Calculated properties

* Pt₄TiBa in F-43m: PBE (remark: doubtful) density of states N(E) averaged over approximately E_F ± 0.2 eV 0.826 states/eV per atom
* Ca₄CSeI₂ in C2/m, lattice fixed to that of Ca₄CTeI₂: HSE06@PBE calculated band gap 1.86 eV
* NbSiC₂ in P-4m2: PBE (remark: without LO-TO splitting) top zone-centre optical mode 683 cm⁻¹
* Cd₂Si₂P₃I₃ in Cm: MS2 density of states N(E) averaged over approximately E_F ± 0.2 eV 0.158 states/eV per atom
* GaInMn₆N₂ in P4/mmm, -3% (001) biaxial strain: PBEsol magnetic moment per atom 0.73 μB per atom
* BiAgEu in P6₃/mmc, +3% (0001) biaxial strain, out-of-plane dimension fixed: PBEsol average nearest-neighbor distance 3.088 Å, shortest bond length from Bi to its first coordination sphere 2.891 Å, longest Bi–X distance (X = first-shell neighbor) 2.891 Å
* thortveitite-type Mg₂P₂O₇: r2SCAN ΔH_f -2.83 eV atom⁻¹
* ZnMg₆O₇ in R-3m, +2.4% (0001) biaxial strain: PBE energy relative to the unstrained structure 11.68 meV per atom, average in-plane stress (tensile positive) 8.025 GPa
* rock-salt LiCl in Fm-3m: MACE-MPA-0 (machine-learned potential) volume per atom 17.4 Å³ per atom; vs measured: volume = 17.00 Å³/atom (diffraction)
* NbVO₄ in I4₁md: PBE magnetic moment per atom 0.33 μB per atom
* CsCl-type CoBe: PW91 (remark: doubtful) magnetic moment per atom 0.14 μB per atom
* Ru₃CoTiSi₁₀ in R3m: PBE calculated band gap 0.00 eV